Simulation summary

crystal, space group, system, functional, remark, result, experiment
K2NiN4O12, "Cc, No. 9", -, HSE06 hybrid DFT, -, theoretical minimum vertical gap between the valence and conduction bands 4.93 eV, -
Au5Li6Na (123), "Immm, No. 71", -, r2SCAN meta-GGA, -, surface energy 0.61 J m⁻², -
Nd5Co2O12, C2/m, (11-2) surface, r2SCAN meta-GGA, -, E_vac − EF 5.25 eV, -
Zn4Hf, "Imma, No. 74", -, r2SCAN meta-GGA, -, formation energy per atom -0.18 eV/atom, -
Mn2Al5, P63/mmc, -, r2SCAN meta-GGA, -, average formation energy E_f for a vacancy set 0.16 eV, -
Sb3AsS6, "Pmc21, No. 26", Fe_Sb center, "r²SCAN+rVV10, against HSE06's band edges", -, donor ionization energy ΔED from the conduction band edge 0.92 eV; acceptor level above the VBM 1.09 eV; depth ΔE of the deepest defect level from the closer of Ec and Ev 0.53 eV, -
Y2Mn2O7, Fd-3m, (211) surface, r2SCAN meta-GGA, with the H2O split, adsorption energy for H2O bound to a cationic metal or metalloid centre -3.35 eV, -
InMg16Ba2, "R3m, No. 160", -, r2SCAN meta-GGA, -, formation energy per atom -0.10 eV/atom, -
RhNb, "P2/m, No. 10", -, r2SCAN meta-GGA, -, volume per atom 15.7 Å^3/atom, RhNb (P4/mmm): volume 15.38 Å³/atom (diffraction)
NbSi, "Cmcm, No. 63", -, r2SCAN meta-GGA, -, E_form of the lowest-energy stoichiometric antisite pair 4.29 eV, -
Ag2GeSeS2, "Cmc21, No. 36", -, r²SCAN+rVV10, -, volume per atom 23.1 Å^3/atom, -
CaZn4O5, P3m1, -, "r²SCAN, without spin-orbit coupling, over all directions", -, average electron effective mass 0.36 m0, -
Sn2NbSbP6O24, "R3, No. 146", -, r²SCANh, -, volume per atom 13.6 Å^3/atom, -
V6MnGa, Pm-3, (312) surface, r2SCAN meta-GGA, -, surface energy 2.72 J m⁻², -
SiTe8S7O32, "P1, No. 1", -, HSE06 hybrid DFT, -, theoretical VBM–CBM gap 4.23 eV, -
stannite SnBeCu2S4, -, -, HSE06 hybrid DFT, -, theoretical minimum vertical gap between the valence and conduction bands 1.16 eV, -
wolframite-type magnesium molybdate, -, Ga_i center, "r²SCAN, against HSE06's band edges", -, depth ΔE of the deepest defect level from the closer of Ec and Ev 1.14 eV, -
Ti3Cd2O8 (31-1), "C2/m, No. 12", -, r2SCAN meta-GGA, -, ionization potential 7.07 eV, -
Al8Zr12N3, "R32, No. 155", -, r2SCAN meta-GGA, -, ρ_calc 5.55 g/cm³; decomposition energy (negative if stable) 87 meV atom⁻¹; atomization energy per atom 5.67 eV/atom; DOS at the Fermi level 0.60 per eV per atom, -
Au2Cu8Si (51-1), "C2/m, No. 12", -, r2SCAN meta-GGA, -, surface energy 1.28 J m⁻², -
SrNiIn4, Cmcm, -, r2SCAN meta-GGA, -, ρ_calc 7.13 g/cm³; decomposition energy (negative if stable) 15 meV atom⁻¹; atomization energy per atom 3.06 eV/atom; DOS at the Fermi level 0.37 per eV per atom, -
Hf3Ge2, "P4/mbm, No. 127", pH: 7, "a Pourbaix diagram (r²SCAN, with tabulated energies of ions and oxides)", -, "energy above the Pourbaix hull at pH = 7 and E = 1.23 V 8.22 eV/atom; dissolved plus gaseous atom fraction on an O- and H-free basis (pH = 7, E = 1.23 V) 0.00 %; volume of oxygen-bearing solid decomposition products relative to the original volume at 1.23 V and pH 7 1.7", -
magnesium aluminium oxide spinel (100), -, -, r2SCAN meta-GGA, -, ionization potential 6.53 eV, -
Mo2Cu3O9, "P-1, No. 2", -, HSE06 hybrid DFT, -, volume per atom 14.1 Å^3/atom, Mo2Cu3O9 (Pna21): volume 13.74 Å³/atom (diffraction)
CrScGe2, "Pbam, No. 55", -, r2SCAN meta-GGA, -, K0 97 GPa, -
YAG (yttrium aluminium garnet), "Ia-3d, No. 230", -, an estimate of Ce³⁺'s light (r²SCAN+U ΔSCF and a learned potential's force constants), -, estimated Stokes shift of the Ce³⁺ emission 0.27 eV; estimated bandwidth of each component of the Ce³⁺ emission doublet at 300 K 225 meV, -
monazite-type samarium(III) phosphate, -, -, r2SCAN meta-GGA, -, formation energy per atom -3.27 eV/atom, "formation enthalpy -1966 kJ/mol (monazite, powder, 298.15 K, high temperature drop solution calorimetry)"
Ir3Ce, "R-3m, No. 166", -, r2SCAN meta-GGA, -, volume per atom 17.8 Å^3/atom, volume 17.65 Å³/atom (diffraction)
V2Ta2BaO11 (0001), "R-3m, No. 166", -, r²SCAN+U, -, surface energy 0.54 J m⁻², -
In2MgCu2S5, "Cm, No. 8", -, an optimally tuned hybrid (PBE-based), -, SR exact-exchange weight from optimal tuning 25.4 %; second central moment of the Wannier function used in the tuning procedure 3.42 Å², -
Ag2RaGeS4, "I-42m, No. 121", -, r2SCAN meta-GGA, -, theoretical VBM–CBM gap 1.09 eV, -
Ce3LiS6 (131), "Cmc21, No. 36", -, r²SCAN+rVV10, -, surface energy 0.73 J m⁻², -